Simulation summary

Within PBEsol, RuIr6 (space group C2/m) is found to have a cell parameter a of 8.547 angstrom, a b of 3.823 angstrom, a c-axis lattice parameter of 6.045 angstrom, a theoretical density of 21.30 g/cm³, an average distance from each atom to its closest neighbor of 2.686 angstrom and a conventional unit cell angle β of 98.12 °.
Within PBEsol, Sc4AlN5 (space group Immm) is found to have a cell parameter a of 3.103 angstrom, a b of 4.439 angstrom and a c-axis lattice parameter of 15.50 angstrom.
Within PBEsol, WCoCuAl (space group P4mm) is found to have a cell parameter a of 2.793 angstrom, a c-axis lattice parameter of 6.415 angstrom, a theoretical density of 11.06 g/cm³, an average distance from each atom to its closest neighbor of 2.456 angstrom and a shortest nearest-neighbor distance of 2.380 angstrom.
PtPd2Ni (space group R3m) was studied in PBEsol, where its cell parameter a equals 2.705 angstrom, its c-axis lattice parameter equals 52.10 angstrom, its theoretical density equals 14.08 g/cm³, its average distance from each atom to its closest neighbor equals 2.598 angstrom and its average distance from Pt to its 12 nearest neighbors equals 2.737 angstrom.
Pt3CuAl4 (space group R3) was studied in r2SCAN, where its cell parameter a equals 6.852 angstrom and its c-axis lattice parameter equals 8.417 angstrom.
When PbSe (Fm-3m) is measured, a = 6.127 Å (NaCl type, 300 K) and the density is 8.1 g/cm³ (clausthalite, cubic, single crystal). Within r2SCAN, rocksalt PbSe is found to have a cell parameter a of 6.181 angstrom, a theoretical density of 8.049 g/cm³, an average distance from each atom to its closest neighbor of 3.091 angstrom and an average distance from Pb to its 6 nearest neighbors of 3.091 angstrom.
A Ge atom occupying an Al lattice site (Ge_Al) (next to 6 Al and 6 Ti) in Ti2RuAl3 (space group I-4m2) (8.33% Ge-doped) was studied in PBEsol, where its cell parameter a equals 4.019 angstrom, its c-axis lattice parameter equals 22.69 angstrom, its average nearest-neighbor distance at the 12-coordinate dopant site equals 2.861 angstrom and its change in cell volume per atom equals -0.217 %.
Zr3C2 (space group R-3c) was studied in r2SCAN, where its cell parameter a equals 5.748 angstrom and its c-axis lattice parameter equals 16.24 angstrom.
Within r²SCAN+D3(BJ), Cl substituting for Se (site 1 of 2) in Sn3S2Se4 (space group P-3m1) (1 in 16) is found to have a cell parameter a of 3.775 angstrom, a c-axis lattice parameter of 18.44 angstrom, an average nearest-neighbor distance at the 3-coordinate dopant site of 2.775 angstrom and a change in cell volume per atom of 0.064 %.
In the lab, TiAg (P4/nmm) shows a = 4.11 Å (tP4). Within LDA, TiAg (space group P4/nmm) is found to have a cell parameter a of 2.841 angstrom and a c-axis lattice parameter of 7.937 angstrom.
When ZrVSi (P4/nmm) is measured, a = 3.695, c = 7.212 Å (diffraction). ZrVSi (space group P4/nmm) was studied in PBE, where its cell parameter a equals 3.690 angstrom and its c-axis lattice parameter equals 7.236 angstrom.
A Ga atom occupying a Zn lattice site (Ga_Zn) in Cd3ZnTe4 (space group P-43m) (site fraction 1/4) was studied in r2SCAN, where its cell parameter a equals 6.474 angstrom, its average nearest-neighbor distance at the 4-coordinate dopant site equals 2.783 angstrom and its change in cell volume per atom equals 1.351 %.